DFT results

When beta-USi2 [P6/mmm, hexagonal] is calculated with DFT-r2SCAN, the volume is 18.4 Å³ per atom. In the lab, it shows a volume of 20.08 Å³/atom (diffraction).
When CaIn2Se4 [Cccm] is calculated with r²SCAN+rVV10, the volume is 27.3 Å³ per atom.
We ran DFT-r2SCAN on TiW2Tc [F-43m] and found that its volume is 15.3 Å³ per atom.
When orthorhombic In5 O12 Sn2 Zn1 [I2_12_12_1, orthorhombic] is calculated with DFT-r2SCAN, the volume is 12.9 Å³ per atom.
We ran DFT-r2SCAN on trigonal Li8 Sb1 [P-3m1, trigonal] and found that its volume is 18.8 Å³ per atom.
When PtCd [P4/mmm] is calculated with DFT-r2SCAN, the volume is 17.0 Å³ per atom.
We ran DFT-r2SCAN on PtGeIr2S4 [Cc] and found that its volume is 16.6 Å³ per atom.
When SrFe2O4 [P21] is calculated with r²SCAN+U, the volume is 14.9 Å³ per atom. Experiment gives SrFe2O4 (P21/c) a volume of 14.32 Å³/atom (diffraction).
We ran DFT-r2SCAN on Pu2C3-type La2C3 and found that its volume is 17.2 Å³ per atom. In the lab, it shows a volume of 17.14 Å³/atom (diffraction).
We ran DFT-PBEsol on rhombohedral Hf1 N5 Sc3 Ti1 [R3m, rhombohedral] and found that its volume is 10.8 Å³ per atom.
We ran DFT-r2SCAN on monoclinic Al1 Ba2 Lu1 O5 [P2_1/m, monoclinic] and found that its volume is 15.7 Å³ per atom.
When rhombohedral Hf1 O3 Sn1 [R3m, rhombohedral] is calculated with DFT-r2SCAN, the volume is 14.4 Å³ per atom.
We ran optB86b-vdW on monoclinic Sc2 Te3 [C2/m, monoclinic] and found that its volume is 29.3 Å³ per atom. When Sc2 Te3 (Fddd) is measured, the volume is 29.41 Å³/atom (298 K, diffraction).
We ran DFT-r2SCAN on trigonal Be2 Mg1 N2 [P-3m1, trigonal] and found that its volume is 7.6 Å³ per atom. In experiments on it, the volume is 7.70 Å³/atom (diffraction).
We ran r²SCAN+rVV10 on hexagonal As4 S3 [P6_3mc, hexagonal] and found that its volume is 30.9 Å³ per atom. Experimentally, As4 S3 (Pnma) has a volume of 26.28 Å³/atom (diffraction).
We ran DFT-r2SCAN on TiRuZnSi [F-43m] and found that its volume is 13.5 Å³ per atom.